First-principles data

## NaCaAlSi2O7 [P21]
r2SCAN meta-GGA results
E_f: -3.10 eV atom⁻¹

## (107)-oriented La2InO2 surface [I4/mmm, no. 139]
r2SCAN meta-GGA results
surface energy per unit area: 0.85 J/m²

## Hf2ZrN4 [Cmcm, no. 63]
a search for hops corrected in HSE06 (with a learned potential, which alone relaxed some or all structures) results
HSE06 migration barrier of interstitial Cu along the lowest-energy path: 3.139 eV

## fcc iridium [Fm-3m, no. 225], ISPIN = 1
r2SCAN meta-GGA results
average volume per atom: 14.2 A^3/atom
experiment: Ir (Fm-3m): volume 14.15 Å³/atom (diffraction)

## (110)-oriented Ta4W3 surface [I4/mmm, no. 139]
r2SCAN meta-GGA results
surface energy per unit area: 2.96 J/m²

## Ti3MoC3 [Cmcm, no. 63]
r2SCAN meta-GGA results
shear modulus of elasticity: 158 GPa
elastic modulus (E): 391 GPa

## MgZn2O3 [Cmc21, no. 36]
r2SCAN meta-GGA results
shear modulus of elasticity: 45 GPa
elastic modulus (E): 121 GPa

## CaZr2Ir2 [P4/mbm, no. 127], slab: large
RPBE results
RPBE adsorption energy of H: -0.882 eV

## MgCu4Sn-type YMgNi4
r2SCAN meta-GGA results
bulk modulus: 133 GPa

## RbC4O3N2H4Cl [P21/c, no. 14]
r2SCAN meta-GGA results
bulk modulus: 15 GPa

## ordered CuIn0.5Al0.5Se0.5S1.5 [P1, no. 1]
r2SCAN meta-GGA results
mass density: 4.50 g/cc
energy relative to competing phases: 26 meV atom⁻¹
crystal binding energy relative to isolated atoms: 3.90 eV atom⁻¹

## Bi3PtO7 [C2221, no. 20]
r2SCAN+rVV10 results
magnetic moment per atom: 0.00 μB per atom

## (100)-oriented silver hexafluoroarsenate surface [Fm-3m, no. 225]
band alignment in G0W0 (on r2SCAN's bands) results
remark: the crystal distorts in a learned potential
ionisation energy of the most stable surface (G₀W₀): 9.62 eV
EA (G0W0, most stable surface): 3.79 eV

## (111)-oriented Ho2NiSi3 surface [Fmmm, no. 69]
the study of adsorption in HSE06+D4 (starting from r2SCAN's structures) results
H adsorption energy (HSE06+D4): -0.52 eV
E_ads of CH3 (HSE06+D4): 0.01 eV
HSE06-D4 adsorption energy of H relative to that of CH3: -0.53 eV

## AgPtPS2 [P21/c, no. 14]
r2SCAN meta-GGA results
effective mass of electrons: 0.62 m₀

## LaCu4AsP2 [P4/nmm, no. 129]
r2SCAN meta-GGA results
shear modulus of elasticity: 57 GPa
elastic modulus (E): 146 GPa

## CoZn15Sn16Sb16As16 [P1]
r2SCAN+rVV10 results
magnetic moment per atom: 0.00 μB per atom

## Sr2Hf3S8 [C2/m]
r2SCAN meta-GGA results
E_f: -2.02 eV atom⁻¹

## ZrBe8Si7As4P12 [P1, no. 1]
HSE06 hybrid DFT results
average volume per atom: 17.6 A^3/atom

## RuSn2 [I4/mcm, no. 140]
r2SCAN meta-GGA results
A({001})/A_total from the Wulff construction: 0.0 %

## BaMg2Ga2N4 [Cm, no. 8]
an estimate of Ce³⁺'s light (PBEsol ΔSCF and a learned potential's force constants, scaled to measurement) results
estimated Eem (Ce³⁺, 5d→4f): 2.46 eV

## Ca3Ni2Sn3 [Cmcm, no. 63]
r2SCAN meta-GGA results
E_f: -0.56 eV atom⁻¹

## NaBiSeS [C2/m, no. 12]
r2SCAN+rVV10 results
shear modulus of elasticity: 23 GPa
elastic modulus (E): 57 GPa

## Mg8Al [I4/mmm], (411) surface
r2SCAN+rVV10 results
surface energy per unit area: 0.82 J/m²

## (0001)-oriented Li4LaP2 surface [R-3m, no. 166]
r2SCAN meta-GGA results
workfunction: 1.98 eV

## Pb4TiO6 [Cc], K on Pb's site
r2SCAN, against HSE06's band edges results
EC − ED: 2.41 eV
acceptor level position above Ev: 0.90 eV
distance of the deepest charge transition level from the closer band edge: 0.90 eV
peak emission energy Eem of the defect: 1.65 eV
classical capture barrier: 0.82 eV

## AgMgGaTe3 [Cm]
DD-RSH-CAM with spin-orbit coupling results
computed bandgap difference (lowest direct − fundamental, DD-RSH-CAM): 0.00 eV

## Ti3Mn2Rh [P4/mmm, no. 123]
r2SCAN meta-GGA results
E_f: -0.42 eV atom⁻¹

## 1T-titanium disulfide
r2SCAN+rVV10 results
interlayer sliding barrier: 3.26 meV/Å²
barrier height for layer gliding (at the higher-barrier gap where there are two): 3.26 meV/Å²

## ScZr4N5 [Immm, no. 71]
r2SCAN meta-GGA results
mass density: 6.69 g/cc
energy relative to competing phases: 9 meV atom⁻¹
crystal binding energy relative to isolated atoms: 7.08 eV atom⁻¹
electronic density of states at the Fermi level N(EF): 0.30 per eV per atom

## nickel [Fm-3m, no. 225]
r2SCAN meta-GGA results
magnetic moment per atom: 0.75 μB per atom
experiment: saturation moment per atom 0.6 μB (fcc)

## δ-Ni2Al3 [P-3m1]
r2SCAN meta-GGA results
mass density: 4.87 g/cc
crystal binding energy relative to isolated atoms: 4.66 eV atom⁻¹
electronic density of states at the Fermi level N(EF): 0.233 per eV per atom
experiment: density 4.9 g/cm³